First-principles data

When Cd1 Sb4 Sn2 Zn1 [#82] is calculated with WC, the atomic volume is 33.4 Å3/atom.
We ran DFT-PBEsol on RuB [Immm] and found that its atomic volume is 10.1 Å3/atom.
When SrPd2P4 [I4/mmm] is calculated with DFT-HSE06, the atomic volume is 19.3 Å3/atom.
Measurements on F1 La1 S1 (P4/nmm) find a volume of 19.09 Å³/atom (diffraction). When F1 La1 S1 [#129] is calculated with SevenNet-0 (machine-learned potential), the atomic volume is 19.2 Å3/atom.
When V3Zn2N [P4132] is calculated with PET-OMAD-S (machine-learned potential), the atomic volume is 11.4 Å3/atom.
Experiment gives CdGeO3 (C2/c) a volume of 13.41 Å³/atom (diffraction). We ran DFT-r2SCAN on CdGeO3 ilmenite and found that its atomic volume is 11.4 Å3/atom.
When Ni2Cu4Al [R3m] is calculated with DFT-PBEsol, the atomic volume is 11.5 Å3/atom.
When Np2 Rh9 Ta1 [#164] is calculated with SOGGA (remark: doubtful: the cell isn't fully relaxed), the atomic volume is 14.9 Å3/atom.
In the lab, F3 Pd1 (P321) shows a volume of 13.03 Å³/atom (diffraction). When F3 Pd1 [#150] is calculated with PET-MAD-S 1.6 (machine-learned potential) (remark: doubtful: it relaxed to a cell whose proportions differ from the given one's by over 8%), the atomic volume is 14.4 Å3/atom.
We ran HISS on Ca2 Ga4 Ge2 La1 Si2 Y1 [#12] and found that its atomic volume is 22.1 Å3/atom.
We ran DFT-r2SCAN on Mg2 Rh1 [#63] and found that its atomic volume is 16.3 Å3/atom.
When Rh1 Zn8 [#139] is calculated with DFT-r2SCAN, the atomic volume is 13.8 Å3/atom.
When Al2 Ni3 Zn1 [#123] is calculated with DFT-r2SCAN, the atomic volume is 11.7 Å3/atom.
When Mn1 Ru1 V1 Zn1 [#216] is calculated with DFT-r2SCAN (remark: doubtful), the atomic volume is 13.4 Å3/atom.
When Sr4FeCo3N8 [Cm] is calculated with DFT-r2SCAN, the atomic volume is 13.9 Å3/atom.
We ran PET-OMat-S (machine-learned potential) on Ru2PdNiSi4 [Pm] and found that its atomic volume is 13.6 Å3/atom.
When Hf4 S1 Te7 [#156] is calculated with r2SCAN+D3(BJ), the atomic volume is 30.1 Å3/atom.
We ran SevenNet-l3i5 (machine-learned potential) on Ni2 Si2 Ti1 Zr1 [#38] (remark: doubtful: it relaxed to a cell whose proportions differ from the given one's by over 8%) and found that its atomic volume is 14.7 Å3/atom.
We ran DFT-PBEsol on Au1 Pd4 Sc1 [#65] and found that its atomic volume is 15.5 Å3/atom.
We ran DFT-PBEsol on S2 Se3 Sn4 [#8] and found that its atomic volume is 25.6 Å3/atom.
We ran DFT (LDA) on Cd1 Hg1 Te4 Zn2 [#82] and found that its atomic volume is 29.6 Å3/atom.
As measured, AgF (Fm-3m) has a volume of 14.89 Å³/atom (diffraction). We ran PET-MAD-S 1.6 (machine-learned potential) on rock-salt AgF and found that its atomic volume is 14.9 Å3/atom.
When Hf2SnSe6 [P-31m] is calculated with rVV10, the atomic volume is 26.4 Å3/atom.
When Mg2Pd2Ag9Au3 [Amm2] is calculated with DFT-r2SCAN, the atomic volume is 17.0 Å3/atom.